Simulation summary

Formula  Symmetry  System  Theory  Remark  Result  lab value
GeSiO4  P-421m  (100) surface, 8.6 Å film  HSE06@PBE  -  electron affinity 5.06 eV  -
Co-Cu compound CoCu5  P-3m1  palladium dopant on a copper site (site 1 of 3), 20% Pd  GGA-PBEsol  -  a-axis lattice constant 2.572 Å; unit-cell edge length c 12.41 Å; mean distance between the dopant and its 12 nearest neighbours 2.599 Å; atomic volume change ΔΩ/Ω_0 6.654 %  -
4H-Ge  -  -  r²SCAN  -  average volume per atom 22.9 A^3/atom  Ge (Fd-3m): volume = 22.64 Å³/atom (298 K, diffraction)
Ge2BiSbS5  Cm  -  GGA-PBEsol  -  average volume per atom 23.1 A^3/atom  -
TaMoSe4 (tantalum molybdenum selenide)  Cm  -  PBE+D3(BJ)  -  formation enthalpy -0.74 eV atom⁻¹  -
FePdSi4 (iron palladium silicide)  R-3m  -  DFT-LDA  -  DOS within ~0.4 eV of E_F 0.370 states/eV per atom  -
Sc6In2GaN9  P-31m  neutral N vacancy (site 1 of 3), 36-atom cell  GGA-PBEsol  doubtful  total magnetization of the cell 0.004 μ_B; maximum local spin moment 0.001 μ_B  -
SnSi2Ge3  Imm2  (010) surface, 18.0 Å film, hydrogen-capped  GGA-PBEsol  doubtful: it includes the strain energy of another functional's geometry  E_surf with the bulk solid and H2 molecules as reference states 0.260 J/m^2  -
CrFeTe2 (chromium iron telluride)  Imm2  (010) surface, 17.1 Å film  DFT-LDA  doubtful: it includes the strain energy of another functional's geometry  surface energy 1.10 J/m^2  -
GeP  C2/m  aluminum dopant on a germanium site (site 3 of 3), 1 in 18  r2SCAN+rVV10  -  computed largest energy gap near the Fermi level 0.593 eV; computed occupied-unoccupied gap 0.000 eV  undoped GeP (C2/m): band gap = 0.9 eV
SiSn  F-43m  neutral Li interstitial, 32-atom cell, Si-rich  GGA-PBE  doubtful: it includes the strain energy of another functional's geometry  E_f 0.24 eV  -
PdCo5NiAgIn4  Pmm2  -  SevenNet-0 (machine-learned potential)  -  average volume per atom 16.9 A^3/atom  -
TaMoTe4 (tantalum molybdenum telluride)  P-6m2  neutral tellurium-on-molybdenum antisite, 24-atom cell  rev-vdW-DF2  -  average outward displacement of the defect's nearest neighbors 0.219 Å; maximum host-atom displacement Δr_max 0.219 Å  -
graphite (C)  P63/mmc  neutral vacancy (site 1 of 2), 48-atom cell, from the pure elements  rev-vdW-DF2  -  E_f 7.99 eV  -
GeSi2N4  Pm  S substituting for N (site 5 of 8), 1 in 16  GGA-PBE  -  total magnetization of the cell 1 μ_B; maximum local spin moment 0.207 μ_B  -
WSe2 (tungsten selenide)  P63/mmc  neutral missing selenium atom, under -3% of biaxial strain in the (0001) plane, 24-atom cell  HSE06@PBE  -  computed largest energy gap near the Fermi level 1.239 eV; computed occupied-unoccupied gap 1.239 eV  WSe2 (P63/mmc): band gap = 1.2 eV (n-type)